Computed values

At the LDA level, a neutral V_Se center in strontium monoselenide (space group Fm-3m, No. 225) (32-atom cell) shows a theoretical widest gap near the Fermi level of 1.673 eV and a theoretical gap between filled and empty levels of 0.000 eV. When undoped SrSe (NaCl type, Fm-3m) is measured, the band gap is 3.81 eV (single crystal, 2 K, indirect, X conduction band to Gamma valence band).
According to GGA-PBE, the (10-10) zirconium mononitride surface (space group P63/mmc, No. 194) (11.1 Å film) has a mean distance to the nearest neighbour of 2.254 Å, a distance between the film's outermost nuclei of 9.684 Å and a shortest distance between two atoms of 2.207 Å.
According to GGA-PBEsol, the (001) surface of CaF2 (space group Pnma) (13.9 Å film) has an ionization energy of 7.69 eV. Experiment gives CaF2 (Fm-3m) an ionisation energy of 11.96 eV (printed as work function, counted from valence band top).
At the GGA-PBE level, a neutral O vacancy (site 1 of 3) in Sn3GeO8 (space group Immm) (24-atom cell) shows a mean outward shift of the defect site's first shell of neighbours of -0.015 Å and a largest shift of a host atom of 0.192 Å.
According to HSE06+D3(BJ)-ATM, a (11-20) film of MgZnSe2 (about 8 Å thick ({110} on the underlying cubic axes), with O for the outermost Se) has an electron affinity of 3.25 eV.
At the PBE+D3(BJ) level, Bi2Sb2Se3Te3 (space group Pm, No. 6) shows an energy of formation of -0.24 eV/atom.
At the MACE-MPA-0 (machine-learned potential) level, Ga5P2As3 (space group Cm, No. 8) shows a volume of 22.5 Å³/atom.
According to HSE06@PBE, the (11-20) lanthanum yttriate surface (space group P3m1, No. 156) (9.5 Å film) has a theoretical band gap of 4.17 eV.
At the PBE+D3(BJ) level, Pb substituting for Au in AuBr (space group P42/ncm) (under -1.6% of biaxial strain in the (001) plane, 1 in 16) shows a lattice constant a of 4.138 Å, a lattice constant c of 12.87 Å, a mean distance from the doped site to its 2 nearest neighbours of 2.960 Å and a change in volume per atom of 2.103 %.
According to GGA-PBEsol, Bi substituting for Sn in Ge7Sn (space group P3m1) (1 in 4) has a lattice constant a of 4.111 Å, a lattice constant c of 13.44 Å, a mean distance from the doped site to its 4 nearest neighbours of 2.709 Å and a change in volume per atom of 1.268 %.
At the MACE-MPA-0 (machine-learned potential) level, SnGeO4 (space group Pc, No. 7) shows a volume of 19.2 Å³/atom.
According to GGA-PBE, In substituting for Ge (site 2 of 3) in Ge3BrI5 (space group P3m1) (16.7% In) has a theoretical widest gap near the Fermi level of 0.285 eV and a theoretical gap between filled and empty levels of 0.000 eV.
At the rev-vdW-DF2 level, the (010) surface of Ga3Al2AsSb4 (space group Cm) (8.6 Å film) shows an ionization energy of 4.73 eV.
At the LDA level, a two-dimensional (2D) nanosheet of HfSeTe (space group P3m1, No. 156) (2 layers) shows a cleavage energy of 0.24 J/m2.
According to r²SCAN, a Br_Se center (next to 1 Hg and 3 Mg) in HgMgSe2 (space group R3m, No. 160) (1 in 14) has a substitution energy of 0.41 eV.
According to GGA-PBEsol, a (110) slab of PdCo2 (about 7 Å thick ({100} on the underlying cubic axes), with Ag for the outermost Pd) has a net moment of 1.24 μB/atom.
According to GGA-PBEsol, titanium (space group Cmcm, No. 63) has a density of states within about 0.4 eV of the Fermi level of 1.205 states/eV per atom, a Drude plasma energy (mean over directions) of 3.952 eV and a resistivity times mean free path, ρλ (mean over directions) of 11.29 10⁻¹⁶ Ω m². When Ti (P63/mmc) is measured, the plasma energy is 2.52 eV (Drude fit by eye to infrared optical constants).
At the HSE06@PBE level, the (11-20) Zn3CdO4 surface (space group P3m1, No. 156) (8.2 Å film) shows a theoretical smallest direct gap of 2.491 eV. When Zn3CdO4 (alloy, P63mc) is measured, the band gap is 2.46 eV (film, near-band-edge luminescence).
According to PBE+D3(BJ), a neutral O_i center in LiNaO (space group P63/mmc, No. 194) (24-atom cell, from the pure elements) (remark: doubtful: it includes the strain energy of another functional's geometry) has a defect formation energy of -0.55 eV.
At the GGA-PBEsol level, the (110) NiCoFe2B2 surface (space group Fmm2, No. 42) (5.3 Å film) shows a work function of 4.63 eV.
According to PW91, Al3Ga2InAs2P4 (space group P1, No. 1) (remark: doubtful: it includes the strain energy of another functional's geometry) has an energy of mixing from InGa2Al3P6 and InGa2Al3As6 in the Cm structure of 5.919 meV/atom.
At the revPBE level, the (110) niobium monophosphide surface (space group I41md, No. 109) (3.5 Å film) (remark: doubtful: it includes the strain energy of another functional's geometry) shows a surface energy of 1.93 J/m2.
At the HSEsol level, a neutral V_Te center (site 2 of 2) in TeSe (space group C2, No. 5) (36-atom cell) shows a theoretical widest gap near the Fermi level of 0.985 eV and a theoretical gap between filled and empty levels of 0.985 eV. As measured, undoped Se0.5Te0.5 (alloy, P3121) has an optical gap of 0.75 eV (approximate, nominal composition, optical absorption).
According to GGA-PBEsol, In2PAs (space group Pm, No. 6) has a lattice constant a of 7.312 Å, a lattice constant b of 4.223 Å and a lattice constant c of 10.35 Å.